trippkeite copper(II) metaarsenite
functional: PBEsol
volume: 14.8 Å^3/atom
experiment: volume = 14.65 Å³/atom (diffraction)

stannous oxide (Pbcm, orthorhombic)
functional: rev-vdW-DF2
volume: 18.1 Å^3/atom
experiment: SnO (P4/nmm): volume = 18.13 Å³/atom (296 K, diffraction)

MgTaO3 (Pm-3m)
functional: PBEsol
volume: 12.5 Å^3/atom

ScSbSe3 (Immm, orthorhombic)
functional: PBE
volume: 25.6 Å^3/atom

OsRh3B8 (Amm2, orthorhombic), -2.4% (001) biaxial strain
functional: SevenNet-l3i5 (machine-learned potential)
volume: 9.0 Å^3/atom

Zn2AsBr (R3m, rhombohedral)
functional: LDA
volume: 23.6 Å^3/atom

Ag4AuCuSn2 (Amm2)
functional: LDA
volume: 17.2 Å^3/atom

Pb7S4Se3 (R-3m, rhombohedral), -1% [11-20] uniaxial strain
functional: PBEsol
volume: 26.7 Å^3/atom

Ge3Br2I4 (P-3m1)
functional: optB88-vdW
volume: 35.2 Å^3/atom

ScInAl2N4 (P3m1, trigonal), P = 1.5 GPa
functional: PBE
volume: 12.9 Å^3/atom

TaWMoP3 (R3, rhombohedral)
functional: SevenNet-0 (machine-learned potential)
volume: 15.0 Å^3/atom

CoFe (Pm-3m, cubic)
functional: LAK
volume: 12.1 Å^3/atom
experiment: volume = 11.66 Å³/atom (diffraction)

CsPbSnI5 (Fmmm, orthorhombic), +0.5% [010] uniaxial strain
functional: revPBE+D3(BJ)
volume: 40.5 Å^3/atom

Cu2InGaO4 (P-3m1, trigonal), P = 9 GPa
functional: MACE-MPA-0 (machine-learned potential)
volume: 12.1 Å^3/atom

Zr2TiMoSi8 (P2, monoclinic)
functional: PBE
volume: 15.2 Å^3/atom

MgNi2Mn2O8 (Cmce, orthorhombic)
functional: PBE+U
volume: 10.9 Å^3/atom

2H-gallium(III) arsenide
functional: PW91
volume: 23.7 Å^3/atom
experiment: GaAs (F-43m): volume = 22.59 Å³/atom (diffraction)

ordered Zr0.5Ti0.5Ge (R-3m, rhombohedral)
functional: vdW-DF-cx
volume: 18.7 Å^3/atom

ordered Cd0.5Hg0.5Te (P-6m2, hexagonal)
functional: PBE
volume: 35.9 Å^3/atom

delta-titanium dihydride (Fm-3m, cubic)
functional: PBEsol
volume: 7.0 Å^3/atom
experiment: volume = 7.25 Å³/atom (diffraction)

ordered Sc0.8In0.2N (Immm, orthorhombic)
functional: r2SCAN
volume: 11.6 Å^3/atom

NbW3Se8 (P-6m2, hexagonal)
functional: PBE+D3(BJ)
volume: 20.1 Å^3/atom

Cs6OBr4 (R-3c, rhombohedral)
functional: r2SCAN
volume: 43.6 Å^3/atom

Sr2TiIrO6 (I4/m)
functional: PBE
volume: 12.3 Å^3/atom

HfZr2SiO8 (Pmm2, orthorhombic)
functional: PBE
volume: 11.0 Å^3/atom

cubic spinel CuRh2O4, P = 9 GPa
functional: PBEsol
volume: 10.4 Å^3/atom
experiment: CuRh2O4 (I41/amd) at ambient pressure: volume = 10.76 Å³/atom (295 K, diffraction)

ScLuTa2O8 (P2)
functional: PBEsol
volume: 12.0 Å^3/atom

KLaRu2O6 (I-42m, tetragonal)
functional: r2SCAN
volume: 12.1 Å^3/atom

η-AuSn4 (Ccce, orthorhombic), +1% (001) biaxial strain
functional: MACE-MPA-0 (machine-learned potential)
volume: 26.4 Å^3/atom
experiment: unstrained AuSn4 (Aea2): volume = 24.84 Å³/atom (diffraction)

Zn2InAl3O8 (Cm, monoclinic)
functional: SevenNet-0 (machine-learned potential)
volume: 10.8 Å^3/atom

Ga4N3P (Imm2)
functional: GFN1-xTB (tight binding)
volume: 15.4 Å^3/atom

ScInO3 (Cc, monoclinic)
functional: MACE-MPA-0 (machine-learned potential)
volume: 12.2 Å^3/atom